{"compound": "NiGeO₃", "space_group": "R3̄", "method": "rigid-ion Morse (force field)", "polycrystalline shear modulus in the Voigt-Reuss-Hill approximation [GPa]": 97.31, "modulus of elasticity (Hill average) [GPa]": 251.2, "elastic stiffness coefficient c11 [GPa]": 394.7, "elastic stiffness coefficient c12 [GPa]": 153.1, "elastic stiffness coefficient c13 [GPa]": 98.46, "elastic stiffness coefficient c33 [GPa]": 328.0}
{"compound": "SrB2SiO6", "space_group": "R-3", "method": "TASK", "remark": "doubtful", "mh* (harmonic average over directions) [m0]": 2.291}
{"compound": "lutetium disilicide", "space_group": "I4₁/amd", "method": "PET-OMat-S (machine-learned potential)", "average volume per atom [Å³/atom]": 18.5, "experiment": "LuSi2 (P6/mmm): volume 16.44 Å³/atom (diffraction)"}
{"compound": "Ag₃SF", "space_group": "R3", "method": "DFT (PBEsol)", "incompressibility [GPa]": 58}
{"compound": "Ga₅Al₂PAs₆", "space_group": "R3m", "method": "r2SCAN meta-GGA", "average volume per atom [Å³/atom]": 22.4}
{"compound": "ordered In₀.₅Al₀.₅P", "space_group": "R3m", "system": "+3% equibiaxial strain in (112̄0), other strain components zero", "method": "HSE06 hybrid DFT", "calculated band-gap energy [eV]": 1.73, "experiment": "In0.5Al0.5P (alloy, F-43m): smallest direct gap 2.69 eV (film, 5 K)"}
{"compound": "cinnabar (mercury sulfide)", "space_group": "P3₂21", "method": "HSE06+D3(BJ)", "calculated direct band gap [eV]": 2.142, "experiment": "band gap 2.0 eV (hexagonal, 300 K)"}
{"compound": "ordered InTe₀.₂₅Se₀.₅S₀.₂₅", "space_group": "Pm", "method": "r2SCAN+D3(BJ)", "frequency of the lowest Γ-point optical mode (negative values denote imaginary frequencies) [1/cm]": 39.17}